Calculated properties

According to r2SCAN+D3(BJ), a sheet of TaGeTe4 in Cmc21 (1 layer) has a cleaving energy of 0.39 J m⁻². According to HSE, hexagonal Hf3Rh2PdAl3 in #189 has a DOS within ~0.2 eV of EF of 0.358 states/eV per atom. At the SCAN+rVV10 level, a two-dimensional structure of TaSe2 shows a calculated E_gap (HOMO-LUMO) of 0.000 eV. According to rVV10, a two-dimensional structure of orthorhombic ZnSbI in #63 (2-layer) has a cleaving energy of 0.29 J m⁻². According to r2SCAN+rVV10, a neutral Rh-site vacancy (4-fold site) in tetragonal Ti2FeRh5B2 in #127 (40 atoms per supercell) has a DOS within ~0.4 eV of EF of 0.596 states/eV per atom and a largest single-site spin moment (m_max) of 3.424 Bohr magnetons. At the HSE level, a neutral C-site vacancy (next to 6 Ti) in trigonal HfTi3C2 in #164 (36 atoms per supercell) shows a DOS within ~0.4 eV of EF of 0.543 states/eV per atom. At the r²SCAN level, orthorhombic PtAu(100) surface in #65 (8.3 Å thick) (remark: doubtful) shows a DOS within ~0.2 eV of EF of 0.865 states/eV per atom. At the GGA-PBEsol level, a neutral Mo-site vacancy in tetragonal V2MoRu3 in #123 (24 atoms per supercell) shows a DOS within ~0.4 eV of EF of 1.115 states/eV per atom. At the r2SCAN+rVV10 level, monoclinic Ti4CoAl3 in #8 shows a DOS within ~0.2 eV of EF of 0.874 states/eV per atom. According to HSE, trigonal Pd13Tl9 in #164 has a DOS within ~0.4 eV of EF of 0.279 states/eV per atom. At the r2SCAN+D3(BJ) level, a Lu dopant on a Nb site in triclinic Cu3Nb2O8 in #2 (substitution level 1/4) (remark: not the ground state) shows a total magnetization of the cell of 4 Bohr magnetons and a largest single-site spin moment (m_max) of 0.704 Bohr magnetons. At the HSE level, a Re dopant on a Ti site in LiNbO3-type ZnTiO3 (substitution level 1/8) shows a calculated E_gap (HOMO-LUMO) of 2.431 eV and a total magnetization of the cell of 3 Bohr magnetons. At the GFN1-xTB (tight binding) level, monoclinic B3AlNAsP2 in #6 shows a bulk modulus B of 138 GPa. According to r²SCAN, a neutral Cd antisite on the Te site (next to 4 Cd) in tetragonal CdZnTe2 in #115 (32-atom supercell, elemental reference states) (remark: doubtful) has an energy of formation of 3.20 eV. At the r²SCAN level, a neutral Nb antisite on the Y site in tetragonal YNbSn in #129 (24-atom supercell, elemental reference states) shows an energy of formation of 1.77 eV. According to r²SCAN, tetragonal Ti3Fe2Al(101) surface in #123 (8.3 Å thick) has a DOS within ~0.2 eV of EF of 0.587 states/eV per atom. According to r2SCAN+SOC, tetragonal Mg3La4Ge(110) surface in #123 (13.9 Å thick) has a DOS within ~0.2 eV of EF of 0.876 states/eV per atom. At the GGA-PBEsol level, monoclinic CsNaMgO2(110) surface in #15 (10.0 Å thick) shows an E_vac − E_CBM of 0.92 eV. At the r²SCAN level, a Sb dopant on a Se site in tetragonal K5CoSeO2 in #123 (substitution level 1/4) shows an energy of substitution of 2.23 eV. At the HSE level, a Co dopant on a Ru site in monoclinic OsRuP4 in #10 (substitution level 1/8) shows a calculated largest Eg near the Fermi energy of 1.056 eV, a calculated E_gap (HOMO-LUMO) of 1.056 eV, a total magnetization of the cell of 1 Bohr magnetons and a largest single-site spin moment (m_max) of 1.018 Bohr magnetons. At the B3LYP level, a neutral Ge antisite on the Si site in tetragonal Ge4Si in #141 (50 atoms per supercell) shows a calculated largest Eg near the Fermi energy of 1.571 eV and a calculated E_gap (HOMO-LUMO) of 1.571 eV. As measured, undoped Ge0.8Si0.2 (diamond, random alloy, Fd-3m) has a band gap of 0.85 eV (300 K). According to GGA-PBEsol, the (11-20) surface of Bi2SbTe in R-3m (6.9 Å film) has a WF of 4.46 eV. According to r²SCAN, a Ta dopant on a Hf site (6-fold site) in Ti2Ni-type Hf2Rh (substitution level 1/16) has a DOS within ~0.4 eV of EF of 0.837 states/eV per atom. At the BEEF-vdW level, a neutral Sr-on-Ba antisite in BaSrZn2 in P4/mmm (32-atom cell) shows a DOS within ~0.4 eV of EF of 0.779 states/eV per atom.